Simulation summary

[PBE] zinc-blende ZnS, uniaxially strained by -1.6% along [110]: total energy per atom referenced to zero strain = 1.481 meV/atom, uniaxial normal stress (compression negative) = -1.452 GPa
[MACE-MPA-0 (machine-learned potential)] BiCuS3 (No. 167), P = 6 GPa: average volume per atom = 18.9 A^3/atom
[PET-MAD-S 1.6 (machine-learned potential)] Ga2AlScN4 (No. 160), (0001) in-plane biaxial strain of +1.6%: average volume per atom = 9.8 A^3/atom
[Tersoff (force field)] Ge2Si (No. 119), (001) in-plane biaxial strain of +2%: frequency of the lowest Γ-point optical mode (negative values denote imaginary frequencies) = 133.1 cm⁻¹
[r2SCAN+D3(BJ)] GaInAsSb (No. 160), (0001) in-plane biaxial strain of +3%: density of states within about 0.2 eV of the Fermi energy = 0.072 states/eV per atom
[WC] HfTi3Si4 (P21/m), P21/m order with 30% unlike pairs: density of states within about 0.4 eV of the Fermi energy = 0.396 states/eV per atom
[vdW-DF-cx] PtZnF6 (No. 148): direction-averaged hole mass mh (harmonic mean) = 3.317 m_0
[PET-MAD-S 1.6+D3(BJ) (machine-learned potential)] niobium oxytrichloride (No. 136), P = 1.5 GPa: average volume per atom = 21.2 A^3/atom [measured: NbOCl3 (P42/mnm) at ambient pressure: volume = 23.40 Å³/atom (diffraction)]